Computed values

Within DFT (PBEsol), Co₂AgCu (Cm, No. 8) is found to have a computed band gap Eg of 0.00 eV.

Within HSE06 hybrid DFT, In₆AlGaPtO₈ (F4̄3m, No. 216) is found to have a computed band gap Eg of 1.75 eV.

CuAl2O4 (Fd-3m) (+1% uniaxial strain along [111]) was studied in PBEsol+DMFT, where its computed band gap Eg equals 4.70 eV.

NaLi2InF6 (R3) was studied in evGW0@r2SCAN, where its computed band gap Eg equals 9.95 eV.

Within HSE06 hybrid DFT, LiCdInTe₂Se (P1, No. 1) (P1-type order, 50% pairs of dissimilar atoms) is found to have a computed band gap Eg of 1.49 eV.

Within HSE06 hybrid DFT, Y₄P₃Bi (Cmmm, No. 65) is found to have a computed band gap Eg of 0.00 eV.

Within HSE03, Cd3PtAu2 (P4/mmm) is found to have a computed band gap Eg of 0.00 eV.

Within r2SCAN meta-GGA, MgPd₃ (Pmmn, No. 59) (under 3 GPa) is found to have a computed band gap Eg of 0.00 eV.

KPb₂F₅ (I4/mmm, No. 139) was studied in vdW-DF3-opt2, where its computed band gap Eg equals 3.91 eV.

HfPt₂Se₄Te₂ (Cm, No. 8) ((001) biaxial strain, ε = +2%) was studied in rev-vdW-DF2, where its computed band gap Eg equals 0.00 eV.

NbCl₄ (C2/m, No. 12) was studied in rev-vdW-DF2, where its computed band gap Eg equals 0.95 eV.

Within PBEsol+SOC, Na₂UF₈ (I4/mmm, No. 139) ((001) biaxial strain, ε = +3.6%) is found to have a computed band gap Eg of 2.75 eV.

Within HSE12, Lu₃ScGe₄ (Cm, No. 8) ((010) biaxial strain, ε = -1%) is found to have a computed band gap Eg of 0.00 eV.

Within MS2, BaYAlO₄ (Imma, No. 74) (constrained to the BaScAlO₄ lattice) is found to have a computed band gap Eg of 2.63 eV.

Within DFT (PBEsol), Rb₂TeCl₄Br₂ (I4/mmm, No. 139) (under uniaxial strain of +1.6% in the [110] direction, other dimensions fixed) is found to have a computed band gap Eg of 2.06 eV.

PbCdF₄ (P4/mmm, No. 123) (under 20 GPa) was studied in M06-HF, where its computed band gap Eg equals 11.78 eV.

N (P6₃/mmc, No. 194) was studied in GLLB-SC, where its computed band gap Eg equals 11.12 eV. When N2 (Pa-3) is measured, the optical gap is 8.5 eV (film, 6 K, VUV absorption).

CsScMnI₆ (P312, No. 149) was studied in DD-r2SCANH, where its computed band gap Eg equals 4.31 eV.

Within SOGGA11, LiSr2AgP2 (P-6m2) is found to have a computed band gap Eg of 0.55 eV.

AgCu₂PTe₄ (P1, No. 1) was studied in TASK, where its computed band gap Eg equals 0.00 eV.

wolframite-type NiMoO4 (P2/c) (-3% biaxial strain in the (001) plane) was studied in HSE06 hybrid DFT, where its computed band gap Eg equals 2.77 eV. Measurements on unstrained NiMoO4 (P2/c) find a band gap of 1.7 eV (polycrystal, 295 K, optical reflectance edge).

Al₈PAs₃Sb₄ (C2, No. 5) ([010] axis strained uniaxially by -0.75%) was studied in r2SCAN meta-GGA, where its computed band gap Eg equals 1.46 eV.

Ga₄S₃Se₂Te (Cm, No. 8) (constrained to the In₄S₃Se₂Te lattice) was studied in HSE06+D3(BJ), where its computed band gap Eg equals 0.89 eV.

Within PBE0-1/3, MgCd2HgS4 (I-42m) (+1.6% uniaxial strain along [100], other dimensions held) is found to have a computed band gap Eg of 3.33 eV.